At the PBEsol level, AgGa2SbTe2 (space group I-4m2) (on the lattice of AgGa2AsTe2) (remark: without LO-TO splitting) shows a highest Γ-point phonon frequency of 240 cm^-1.
According to SevenNet-l3i5 (machine-learned potential), Ag₈Ga (space group I4/mmm) (remark: without LO-TO splitting) has a highest Γ-point phonon frequency of 133 cm^-1.
In the lab, CaF2 (Fm-3m) shows a highest zone-centre phonon of 320 cm⁻¹ (fluorite, Raman spectroscopy). At the LDA level, fluorite calcium fluoride (remark: without LO-TO splitting) shows a highest Γ-point phonon frequency of 336 cm^-1.
At the PBEsol level, Rb₂MgZnSTe₂ (space group Cm) (remark: without LO-TO splitting) shows a highest Γ-point phonon frequency of 386 cm^-1.
At the PBEsol level, KRb₂BP₂ (space group I4/mmm) (remark: without LO-TO splitting) shows a highest Γ-point phonon frequency of 1120 cm^-1.
According to PBEsol, CaPtO3 (space group Cmcm) (remark: without LO-TO splitting) has a highest Γ-point phonon frequency of 660 cm^-1.
According to PET-OMAD-S (machine-learned potential), Si₃Al₅ (space group Cmmm) (remark: without LO-TO splitting) has a highest Γ-point phonon frequency of 328 cm^-1.
According to PET-OMAD-S (machine-learned potential), ZrSnS₂Se₂ (space group Imm2) (remark: without LO-TO splitting) has a highest Γ-point phonon frequency of 317 cm^-1.